* CuLa2N2 [I4/mmm]: r²SCAN crystal density 7.054 g/cm³, average nearest-neighbor distance ⟨d_NN⟩ 2.080 Å, unit-cell parameter a 3.786 Å, unit-cell parameter c 12.13 Å, ⟨d⟩ from the Cu site to its 2 NNs 1.880 Å
* post-perovskite CaO3Sn: GGA-PBEsol computed energy gap 2.57 eV; vs observed: CaO3Sn (Pnma): optical gap 4.44 eV (at an unstated temperature)
* alpha-PbO2-type GeO2, (001) biaxial strain, ε = +0.75%: TASK computed min. direct gap 3.396 eV; vs observed: unstrained GeO2 (rutile, P42/mnm): optical gap 5.35 eV (direct-allowed transition)
* CsRbHfBr6 [I-4]: GGA-PBEsol crystal density 4.761 g/cm³, average nearest-neighbor distance ⟨d_NN⟩ 2.854 Å, unit-cell parameter a 7.557 Å, unit-cell parameter c 10.71 Å, Rb–neighbour distance averaged over the 12 closest atoms 3.781 Å, Cs–neighbour distance averaged over the 12 closest atoms 3.781 Å